{"formula": "RbLuO2", "sg": "R-3m", "xc": "r2SCANh", "computed minimum vertical gap between the valence and conduction bands [eV]": 5.01, "theoretical density [g/cm^3]": 7.50, "energy relative to competing phases [meV per atom]": -103, "experiment": "density 7.6 g/cm³"}
{"formula": "Pb2MgF6", "sg": "I4/mmm", "xc": "r2SCAN meta-GGA", "computed minimum vertical gap between the valence and conduction bands [eV]": 5.40}
{"formula": "Na3RhTe6", "sg": "R-3c", "xc": "HSE06 hybrid DFT", "computed minimum vertical gap between the valence and conduction bands [eV]": 0.89}
{"formula": "Cs2TiO3", "sg": "Cmcm", "xc": "HSEsol", "computed minimum vertical gap between the valence and conduction bands [eV]": 5.18, "theoretical density [g/cm^3]": 4.44, "energy relative to competing phases [meV per atom]": 10}
{"formula": "TiO2", "sg": "C2/m", "xc": "r2SCAN meta-GGA", "computed minimum vertical gap between the valence and conduction bands [eV]": 3.38, "experiment": "TiO2 (anatase, I41/amd): smallest direct gap 3.5 eV"}
{"formula": "K2Ni(CO3)2", "sg": "C2/m", "xc": "DFT (PBE)", "computed minimum vertical gap between the valence and conduction bands [eV]": 1.31}
{"formula": "CsAu5Se3", "sg": "P-3m1", "xc": "DFT (PBE)", "computed minimum vertical gap between the valence and conduction bands [eV]": 1.66}
{"formula": "LiBO2", "sg": "Pna2_1", "xc": "HSE06 hybrid DFT", "computed minimum vertical gap between the valence and conduction bands [eV]": 10.36, "experiment": "LiBO2 (P21/c): optical gap 7.56 eV (vacuum-UV transmission cutoff)"}